DFT results

crystal	symmetry	system	experiment	functional	remark	result
rhombohedral Ti4Ru(10-10) surface	R-3m	7.7 Å film	-	HSE06	-	work function 3.44 eV
hexagonal Ni2Mo3O8	P6_3mc	-	band gap = 1.7 eV (polar hexagonal A2Mo3O8 (kamiokite type), single crystal, optical transmittance), ordered moment = 1.1 μB (hexagonal, polar honeycomb M2Mo3O8 type, single crystal, for Ni, 2 K, single-crystal neutron diffraction)	PBE0-1/3	-	theoretical widest gap near the Fermi level 4.218 eV; theoretical gap between filled and empty levels 4.218 eV; largest spin moment on one atom 1.788 μB
Pd8Ag	I4/mmm	(100) surface, 8.3 Å film	-	PBEsol	-	surface energy 1.98 J/m²
monoclinic RbAuZnS2	C2/m	Se dopant on a S site (Se_S), 1 in 12	-	PBEsol	-	substitution energy 0.24 eV
tetragonal Fe5Pt3Ni2	P4/mmm	Pd dopant on a Ni site (Pd_Ni), 25% Pd	-	PBEsol	doubtful	density of states within about 0.4 eV of the Fermi level 0.797 states/eV per atom; spin polarisation near the Fermi level -40.74 %; net spin moment of the cell 31.96 μB
orthorhombic MgScPt(001) surface	Pnma	16.5 Å film	-	PET-MAD-S 1.6 (machine-learned potential)	-	surface energy 1.30 J/m²
V4ZnGeC2	P-6m2	S substituting for C, 1 in 8	-	r2SCAN+SOC	-	density of states within about 0.4 eV of the Fermi level 0.626 states/eV per atom
Th3P4-type Th3Sb4	-	-	a = 9.37 Å (Th3P4 type)	r2SCAN	-	lattice constant a 9.463 Å
tetragonal La2GeMoO8	I-4	In dopant on a Ge site (In_Ge), 1 in 5	-	r2SCAN+rVV10	-	net spin moment of the cell 1 μB; largest spin moment on one atom 0.135 μB
trigonal Mg6Ag2Ga	P-3m1	-	-	OFR2	doubtful	density of states within about 0.4 eV of the Fermi level 0.288 states/eV per atom
monoclinic Mo3PtSe3STe4	Cm	-	-	HSE06	doubtful: it includes the strain energy of another functional's geometry	formation energy -0.47 eV per atom
orthorhombic Cu2InAlO4	Pmma	Ag dopant on a Cu site (Ag_Cu) (site 1 of 2), 1 in 8	-	HSE06	doubtful: it includes the strain energy of another functional's geometry	substitution energy 0.76 eV
tetragonal Pt3CuAl2	P4/mmm	-	-	r2SCAN+SOC	-	density of states within about 0.4 eV of the Fermi level 0.297 states/eV per atom
tetragonal AgInGeS4	I-4	P dopant on a S site (P_S), 1 in 20	-	r2SCAN	-	substitution energy 1.81 eV
Li2TiN2	P-3m1	(11-20) surface, 6.1 Å film	-	r2SCAN	-	electron affinity 1.87 eV
PdNi3	R-3m	(10-10) surface, 4.4 Å film	-	r2SCAN	-	theoretical band gap 0.00 eV
C15 GdIr2	-	-	-	r2SCAN	-	density of states within about 0.4 eV of the Fermi level 0.717 states/eV per atom; spin polarisation near the Fermi level 12.34 %; largest spin moment on one atom 6.846 μB
monoclinic BaCuSnSb	P2_1/m	neutral Cu self-interstitial (Cu_i), 32-atom cell	-	r2SCAN	-	density of states within about 0.4 eV of the Fermi level 0.362 states/eV per atom
Au3CuIn	Pmmn	(001) surface, 15.6 Å film	-	HSE06	doubtful: it includes the strain energy of another functional's geometry	surface energy 0.82 J/m²
hexagonal Ti4AuGaC2(11-20) surface	P-6m2	6.1 Å film	-	PBEsol	-	density of states within about 0.2 eV of the Fermi level 0.654 states/eV per atom
monoclinic YIr3	C2/m	neutral Ir vacancy (V_Ir) (site 1 of 3), 36-atom cell, Y-rich	-	PET-OMat-S (machine-learned potential)	-	formation energy 1.03 eV
tetragonal CaZn2GaAl(100) surface	I-4m2	10.1 Å film	-	r2SCAN	-	mean distance to the nearest neighbour 2.640 Å; distance between the film's outermost nuclei 8.428 Å; shortest distance between two atoms 2.444 Å
rhombohedral Nb2W3Mo2	R-3m	-	-	SCAN+rVV10	-	density of states within about 0.4 eV of the Fermi level 0.444 states/eV per atom
monoclinic Hf2ZrTiTe8	C2/m	two-dimensional crystal, 1 layer	-	HSE06+D3(BJ)	-	density of states within about 0.2 eV of the Fermi level 0.191 states/eV per atom